- ScInAlN3 [Cm], Cm order with 29% unlike pairs: PET-MAD-S 1.6+D3(BJ) (machine-learned potential) G_VRH 67.40 GPa, modulus of elasticity (Hill average) 177.1 GPa, largest normal-mode wavenumber at the simulation cell's Brillouin-zone center 750.8 cm^-1, energy relative to the Cc ordering -4.221 meV per atom
- tetragonal LaSc2S4I [P4/mmm]: PET-OMAD-S (machine-learned potential) G_VRH 12.71 GPa, modulus of elasticity (Hill average) 35.12 GPa, single-crystal elastic constant C11 78.19 GPa, single-crystal elastic constant C12 53.86 GPa, single-crystal elastic constant C13 31.82 GPa, single-crystal elastic constant C33 64.26 GPa
- trigonal Ti3Fe6Sn2C [P-3m1]: PET-OMat-S (machine-learned potential) G_VRH 67.41 GPa, modulus of elasticity (Hill average) 177.5 GPa, single-crystal elastic constant C11 238.9 GPa, single-crystal elastic constant C12 113.9 GPa, single-crystal elastic constant C13 107.8 GPa, single-crystal elastic constant C33 328.8 GPa
- rhombohedral CoPtSi2Ge2 [R-3m]: PET-OMat-S (machine-learned potential) G_VRH 32.08 GPa, modulus of elasticity (Hill average) 88.80 GPa, single-crystal elastic constant C11 168.1 GPa, single-crystal elastic constant C12 100.2 GPa, single-crystal elastic constant C13 111.0 GPa, single-crystal elastic constant C33 169.1 GPa
- monoclinic PtNiCu2 [C2/m]: EAM (force field) G_VRH 60.97 GPa, modulus of elasticity (Hill average) 164.2 GPa, VRH Poisson's ratio 0.347, vL (polycrystal) 4.387 km/s, aggregate shear-wave velocity VS 2.125 km/s, Debye temperature from elastic constants 313.1 K
- In5Ga2PAs6 [R3m]: SevenNet-0 (machine-learned potential) G_VRH 20.98 GPa, modulus of elasticity (Hill average) 54.92 GPa, single-crystal elastic constant C11 80.76 GPa, single-crystal elastic constant C12 35.06 GPa, single-crystal elastic constant C13 30.72 GPa, single-crystal elastic constant C33 76.38 GPa
- alpha-trimagnesium dibismuthide: SevenNet-0 (machine-learned potential) G_VRH 9.62 GPa, modulus of elasticity (Hill average) 25.96 GPa, single-crystal elastic constant C11 35.79 GPa, single-crystal elastic constant C12 23.62 GPa, single-crystal elastic constant C13 22.46 GPa, single-crystal elastic constant C33 51.33 GPa; vs experiment: shear modulus = 13.4 GPa (resonant ultrasound spectroscopy), Young's modulus = 36 GPa (by resonant ultrasound spectroscopy)
- monoclinic Zr3Ti3CrN7 [Cm]: MACE-MPA-0 (machine-learned potential) G_VRH 115.0 GPa, modulus of elasticity (Hill average) 296.7 GPa, VRH Poisson's ratio 0.289, vL (polycrystal) 7.857 km/s, aggregate shear-wave velocity VS 4.276 km/s, Debye temperature from elastic constants 644.5 K
- wurtzite BP [P63mc]: DFT (LDA) G_VRH 169.1 GPa, modulus of elasticity (Hill average) 384.8 GPa, single-crystal elastic constant C11 428.1 GPa, single-crystal elastic constant C12 66.89 GPa, single-crystal elastic constant C13 30.34 GPa; vs experiment: BP (F-43m): shear modulus = 136 GPa, Young's modulus = 324 GPa
- Sr2HfTiO6 [C2/m]: MACE-MPA-0 (machine-learned potential) G_VRH 76.75 GPa, modulus of elasticity (Hill average) 199.2 GPa, VRH Poisson's ratio 0.297, vL (polycrystal) 6.493 km/s, aggregate shear-wave velocity VS 3.486 km/s, Debye temperature from elastic constants 491.8 K
- Cs2AuPI6 [P4/mmm]: MACE-MPA-0 (machine-learned potential) G_VRH 9.39 GPa, modulus of elasticity (Hill average) 23.86 GPa, single-crystal elastic constant C11 51.03 GPa, single-crystal elastic constant C12 16.02 GPa, single-crystal elastic constant C13 8.70 GPa, single-crystal elastic constant C33 15.56 GPa
- orthorhombic ordered Ta0.5Nb0.5Bi [Imm2]: DFT-PBEsol (remark: doubtful) G_VRH 45.22 GPa, modulus of elasticity (Hill average) 121.0 GPa, VRH Poisson's ratio 0.339, vL (polycrystal) 3.797 km/s, aggregate shear-wave velocity VS 1.876 km/s, Debye temperature from elastic constants 222.6 K
- orthorhombic LiInTaP3 [Ama2]: PET-MAD-S 1.6 (machine-learned potential) (remark: doubtful: it relaxed to a cell whose proportions differ from the given one's by over 8%) G_VRH 14.88 GPa, modulus of elasticity (Hill average) 40.27 GPa
- trigonal LiAu2H6 [P321]: PET-OMat-S (machine-learned potential) G_VRH 25.53 GPa, modulus of elasticity (Hill average) 65.31 GPa, single-crystal elastic constant C11 78.13 GPa, single-crystal elastic constant C12 35.87 GPa, single-crystal elastic constant C13 29.25 GPa, single-crystal elastic constant C33 99.10 GPa
- sulvanite-type Cu3TaS4 [P-43m], on the lattice of Cu3TaSe4: r2SCAN+rVV10 G_VRH 23.50 GPa, modulus of elasticity (Hill average) 55.78 GPa, single-crystal elastic constant C11 76.53 GPa, single-crystal elastic constant C12 6.23 GPa, single-crystal elastic constant C44 17.86 GPa
- Sc2CaZrO6 [R3]: SevenNet-l3i5 (machine-learned potential) G_VRH 66.20 GPa, modulus of elasticity (Hill average) 172.8 GPa, single-crystal elastic constant C11 266.6 GPa, single-crystal elastic constant C12 130.7 GPa, single-crystal elastic constant C13 91.09 GPa, single-crystal elastic constant C33 197.8 GPa